Simulation summary

PBEsol gives monoclinic W₄FeNiB₄ [C2/m, No. 12] a unit cell dimension a of 8.396 angstrom, a lattice constant b of 3.164 angstrom, a c-axis lattice parameter of 8.387 angstrom, a mass density of 14.63 g/cc, a mean nearest-neighbour (NN) spacing of 2.088 angstrom and a conventional unit-cell parameter β of 114.5 °.
r2SCAN predicts that Ga2Al3Sb5 [Imm2] (-1.5% biaxial strain in the (100) plane) has an average electron effective mass of 0.17 m₀.
PET-OMat-S+D3(BJ) (machine-learned potential) gives HfZrS4 [C2/m] (C2/m order with 67% unlike pairs) an energy measured from that of the C2/m ordering with an unlike-pair fraction of 33% of 0.543 meV per atom.
PBE gives tetragonal CSi₉ [I4̄, No. 82] an E_form of 0.06 eV atom⁻¹.
WC gives tetragonal Pt₂Si (+3.6% biaxial strain parallel to (110)) an average volume per atom of 16.3 Å3/atom. As measured, unstrained Pt2Si (I4/mmm) has a volume of 15.49 Å³/atom (diffraction).
PBEsol gives rhombohedral LiAgCl₂ [R3̄m, No. 166] an average electron effective mass of 0.37 m₀.
PBE predicts that trigonal Pb₃SeTe₂ [P3̄m1, No. 164] (at 1 gigapascals) has an average volume per atom of 32.7 Å3/atom.
MACE-MPA-0 (machine-learned potential) predicts that NiAg2Hg [C2/m] (-1.6% biaxial strain in the (100) plane) has an energy difference ΔE with respect to the unstrained lattice of 0.977 meV per atom and a half-trace of the in-plane stress tensor (compression negative) of -1.094 GPa.
SevenNet-0 (machine-learned potential) predicts that monoclinic EuScMn₄P₄ [P2/m, No. 10] (remark: without LO-TO splitting) has a highest-frequency Γ mode without LO–TO splitting of 362 1/cm.
r2SCAN predicts that cubic MnFe₃ [Pm3̄m, No. 221] (remark: doubtful: it includes the strain energy of another functional's geometry) has an E_form of 0.68 eV atom⁻¹.
PET-OMat-S+D3(BJ) (machine-learned potential) predicts that trigonal Hf₂ZrSSe₅ [P3m1, No. 156] has a lowest optical phonon frequency at Γ (imaginary shown as negative) of 22.47 1/cm.
r2SCAN predicts that cubic SrTiO₃ (in the unit cell of CaTiO₃) has a calculated minimum direct energy gap of 2.694 eV. Experimentally, unstrained SrTiO3 (cubic perovskite, Pm-3m) has a smallest direct gap of 3.77 eV (single crystal, 300 K, spectroscopic ellipsometry).